First-principles data

## Li4Mg3Bi (Im-3m)
RPBE results
volume: 21 Å3/atom

## SnHfO4 (Cmmm, orthorhombic)
PBE results
volume: 13 Å3/atom

## orthorhombic tridymite (silicon(IV) oxide) (C222_1, orthorhombic)
MACE-MPA-0 (machine-learned potential) results
volume: 16 Å3/atom
experimental value: volume 15.08 Å³/atom (diffraction)

## SnSi (Pmma, orthorhombic)
PET-OMAD-S (machine-learned potential) results
volume: 27 Å3/atom

## HfZrW2N4O4 (Cm)
MACE-MPA-0+D3(BJ) (machine-learned potential) results
volume: 14 Å3/atom

## HfSeTe (P3m1, trigonal)
PBE+D3(BJ) results
volume: 26 Å3/atom

## ReCrCaSrO6 (F-43m, cubic)
PBE results
remark: doubtful
volume: 12 Å3/atom

## InOBr (indium oxide bromide) (Pmmn, orthorhombic)
PBE+D3(BJ) results
volume: 22 Å3/atom

## Co8FeSe8 (Fm-3m, cubic)
PET-OMat-S (machine-learned potential) results
volume: 16 Å3/atom

## Hg2Mg2S3Se (R3m, rhombohedral)
PBE results
volume: 26 Å3/atom

## Bi2SeSI2 (Pmc2_1, orthorhombic)
PBEsol results
volume: 31 Å3/atom

## Sc4YN5 (C2/m)
r2SCAN results
volume: 12 Å3/atom